r2SCAN meta-GGA run on As4Au3Ba2Cu (C222), Sb_As (site 3 of 3), 1-in-12 replacement finished: density of states within about 0.4 eV of the Fermi level = 0.353 states/eV per atom
HSE06 hybrid DFT run on GeSe2SnTe2 (P1) finished: median energy of the optical transitions = 4.075 eV
PBEsol+D3(BJ) run on (11-20)-oriented BaBrPSr surface (R3m), t_film = 6.8 Å finished: ionization potential = 3.1 eV
DFT (PBEsol) run on AlB2-type B2Yb, O_B, 1-in-36 replacement finished: substitution energy = -2.4 eV
rVV10 run on Hf2NbS8Zr (P3m1), P_S (site 1 of 8), 1-in-24 replacement finished: substitution energy = 2.6 eV
PET-OMat-S (machine-learned potential) run on TiWCo5RuAl4 (Pmmm) finished: bulk modulus = 179 GPa
TM run on AgPd4Sn, slab model of the (100) surface, thickness: approx. 8 Å, indexing: ordered cell, substitution: Cu for outermost Pd (remark: doubtful) finished: density of states within about 0.2 eV of the Fermi level = 0.406 states/eV per atom
r2SCAN meta-GGA run on Hf3O8Sn (P2), Hf-site vanadium (site 1 of 3), 1-in-6 replacement finished: net spin moment of the cell = 1 μB, largest spin moment on one atom = 0.842 μB
HSE06 hybrid DFT run on KNi2SeTe (Cmcm) finished: theoretical band gap = 0.0 eV
vdW-DF3-opt2 run on Al2Hf6Ru (P-62m), neutral Vac_Al, 27-atom supercell finished: density of states within about 0.4 eV of the Fermi level = 1.034 states/eV per atom
PET-OMAD-S (machine-learned potential) run on Zr6RuTe2 (P31m), neutral Zr vacancy (13-fold site), 27-atom cell, from the pure elements finished: formation energy = 1.9 eV
HSE06 hybrid DFT run on TiAuAl (P63/mmc) finished: theoretical band gap = 0.0 eV
MS-PBEl run on Ge4HfTi6Zr (Amm2) finished: formation energy = -0.7 eV per atom
HISS run on CaSnO3 (R-3), Sc substituting for Sn, 12.5% Sc finished: theoretical widest gap near the Fermi level = 4.857 eV, theoretical gap between filled and empty levels = 0.701 eV, net spin moment of the cell = 1 μB, largest spin moment on one atom = 0.307 μB [experiment: undoped CaSnO3 (R-3): band gap = 4.4 eV (powder, optical absorption)]
r2SCAN+D3(BJ) run on HfS4Ti (C2/m), 2D sheet, 3-layer stack finished: theoretical band gap = 0.6 eV
SevenNet-l3i5 (machine-learned potential) run on Cu2GaMn (P4/mmm), In_Ga, 1-in-8 replacement finished: substitution energy = 0.7 eV
HSE06 hybrid DFT run on K4Au4SeS7 (Imm2) finished: formation energy = -0.6 eV per atom
HSE06 hybrid DFT run on 9R-BaO3Ru (R-3m), Cd_Ru (site 2 of 2), 1-in-6 replacement (remark: doubtful: it includes the strain energy of another functional's geometry) finished: substitution energy = 1.5 eV
PBEsol+DMFT run on S4V5 (I4/m) finished: largest lasting moment of a d shell in the paramagnet = 0.246 μB, largest instantaneous moment of a d shell = 1.856 μB, mass enhancement of the quasiparticles = 1.315
HSE06 hybrid DFT run on AgCd2GaS4 (Pmn2_1), C_S (site 1 of 3), 1-in-16 replacement (remark: doubtful) finished: theoretical widest gap near the Fermi level = 1.138 eV [experiment: undoped AgCd2GaS4 (Pmn21): band gap = 2.28 eV (single crystal, 297 K, optical absorption edge)]
PBEsol+DMFT run on Co9TiVW (R3m) finished: largest lasting moment of a d shell in the paramagnet = 0.242 μB, largest instantaneous moment of a d shell = 1.861 μB, mass enhancement of the quasiparticles = 1.498
HSE06 hybrid DFT run on (110)-oriented AlCoCuIr surface (F-43m), t_film = 8.2 Å finished: theoretical band gap = 0.0 eV
MS0 run on RuO2 (Pa-3), Si substituting for O, 12.5% Si finished: density of states within about 0.4 eV of the Fermi level = 0.657 states/eV per atom
r2SCAN meta-GGA run on S4Se4Sn3Zr (Cm) finished: theoretical widest gap near the Fermi level = 0.465 eV, theoretical gap between filled and empty levels = 0.465 eV